Calculated properties

Rb2HfF6 (rubidium hexafluorohafnate) (P-3m1, No. 164) by DFT (r2SCAN) (remark: without LO-TO splitting) => highest phonon wavenumber at q = 0 (without LO–TO splitting) 589 1/cm
LuBO3 (lutetium borate) (R3, No. 146) by DFT (r2SCAN) (remark: without LO-TO splitting) => highest phonon wavenumber at q = 0 (without LO–TO splitting) 1239 1/cm
Cu3NbSe4 (copper niobium selenide) (I-42m, No. 121) by r²SCAN+rVV10 (remark: without LO-TO splitting) => highest phonon wavenumber at q = 0 (without LO–TO splitting) 293 1/cm
ZnBe3Te4 (P-43m) by DFT (r2SCAN) (remark: without LO-TO splitting) => highest phonon wavenumber at q = 0 (without LO–TO splitting) 493 1/cm
LiP (lithium monophosphide) (P3221, No. 154) by r²SCAN+D4 (remark: without LO-TO splitting) => highest phonon wavenumber at q = 0 (without LO–TO splitting) 433 1/cm
MgKSb (P4/nmm, No. 129) by DFT (r2SCAN) (remark: without LO-TO splitting) => highest phonon wavenumber at q = 0 (without LO–TO splitting) 269 1/cm
NbMoO6H (Pc, No. 7) by DFT (r2SCAN) (remark: without LO-TO splitting) => highest phonon wavenumber at q = 0 (without LO–TO splitting) 3585 1/cm
CsCu2I3 (Cmcm) by r²SCAN+rVV10 (remark: without LO-TO splitting) => highest phonon wavenumber at q = 0 (without LO–TO splitting) 157 1/cm
Ca3In2P4 (Pnnm) by DFT (r2SCAN) (remark: without LO-TO splitting) => highest phonon wavenumber at q = 0 (without LO–TO splitting) 336 1/cm
HfZnF6 (P21/c, No. 14) by DFT (r2SCAN) (remark: without LO-TO splitting) => highest phonon wavenumber at q = 0 (without LO–TO splitting) 657 1/cm
ZnCuLaAsP (P3m1, No. 156) by DFT (r2SCAN) (remark: without LO-TO splitting) => highest phonon wavenumber at q = 0 (without LO–TO splitting) 305 1/cm
Na2ZnSnO4 (P2/m) by DFT (r2SCAN) (remark: without LO-TO splitting) => highest phonon wavenumber at q = 0 (without LO–TO splitting) 576 1/cm
beta-dipotassium carbonate by DFT (r2SCAN) (remark: without LO-TO splitting) => highest phonon wavenumber at q = 0 (without LO–TO splitting) 1422 1/cm
BeLiBO3 (P-1, No. 2) by DFT (r2SCAN) (remark: without LO-TO splitting) => highest phonon wavenumber at q = 0 (without LO–TO splitting) 1337 1/cm
GeIBr (Pnma) by r²SCAN+rVV10 (remark: without LO-TO splitting) => highest phonon wavenumber at q = 0 (without LO–TO splitting) 182 1/cm
In2Se3 (P-3m1) by HSE06+D3 (remark: without LO-TO splitting) => highest phonon wavenumber at q = 0 (without LO–TO splitting) 219 1/cm; vs experimental value: In2Se3 (3-layer polytype, R3m): highest zone-centre phonon 247.5 cm⁻¹ (powder, Raman)
Sb2SeS2 (P21/m, No. 11) by DFT-PBEsol (remark: without LO-TO splitting) => highest phonon wavenumber at q = 0 (without LO–TO splitting) 300 1/cm
Au2BaO4 (Cmmm, No. 65) by DFT (r2SCAN) (remark: without LO-TO splitting) => highest phonon wavenumber at q = 0 (without LO–TO splitting) 596 1/cm
RhTeCl (C2/m) by r²SCAN+rVV10 (remark: without LO-TO splitting) => highest phonon wavenumber at q = 0 (without LO–TO splitting) 249 1/cm; vs experimental value: RhTeCl (C2/m): highest zone-centre phonon 252 cm⁻¹ (powder, film, 295 K, far-infrared transmission)
Bi2C2O10S (P-421m, No. 113) by DFT (r2SCAN) (remark: without LO-TO splitting) => highest phonon wavenumber at q = 0 (without LO–TO splitting) 1493 1/cm
DyGaO3 (dysprosium orthogallate) (P63cm, No. 185) by DFT (r2SCAN) (remark: without LO-TO splitting) => highest phonon wavenumber at q = 0 (without LO–TO splitting) 725 1/cm
Bi2Se3 (bismuth(III) selenide) (Immm, No. 71) by r²SCAN+rVV10 (remark: without LO-TO splitting) => highest phonon wavenumber at q = 0 (without LO–TO splitting) 158 1/cm; vs experimental value: Bi2Se3 (R-3m): highest zone-centre phonon 173 cm⁻¹ (Raman)
CsScV2O7 (R3m) by DFT (r2SCAN) (remark: without LO-TO splitting) => highest phonon wavenumber at q = 0 (without LO–TO splitting) 982 1/cm
BaTlI3 (P4/nmm, No. 129) by r²SCAN+rVV10 (remark: without LO-TO splitting) => highest phonon wavenumber at q = 0 (without LO–TO splitting) 108 1/cm
Cr2BiNaO8 (I-4m2, No. 119) by DFT (r2SCAN) (remark: without LO-TO splitting) => highest phonon wavenumber at q = 0 (without LO–TO splitting) 928 1/cm
SrS4O13 (P1, No. 1) by DFT (r2SCAN) (remark: without LO-TO splitting) => highest phonon wavenumber at q = 0 (without LO–TO splitting) 1475 1/cm
PdNa2S2 (Immm, No. 71) by r²SCAN+rVV10 (remark: without LO-TO splitting) => highest phonon wavenumber at q = 0 (without LO–TO splitting) 333 1/cm
Ho5O7Cl (R-3m) by r²SCAN+D4 (remark: without LO-TO splitting) => highest phonon wavenumber at q = 0 (without LO–TO splitting) 563 1/cm
Bi2TeO6 (P21/c, No. 14) by r²SCAN+D4 (remark: without LO-TO splitting) => highest phonon wavenumber at q = 0 (without LO–TO splitting) 797 1/cm
BeCaBr4 (Cmcm, No. 63) by DFT (r2SCAN) (remark: without LO-TO splitting) => highest phonon wavenumber at q = 0 (without LO–TO splitting) 586 1/cm
Li2TaSbO6 (P-1) by DFT (r2SCAN) (remark: without LO-TO splitting) => highest phonon wavenumber at q = 0 (without LO–TO splitting) 769 1/cm
beta-sodium metaaluminate by DFT (r2SCAN) (remark: without LO-TO splitting) => highest phonon wavenumber at q = 0 (without LO–TO splitting) 876 1/cm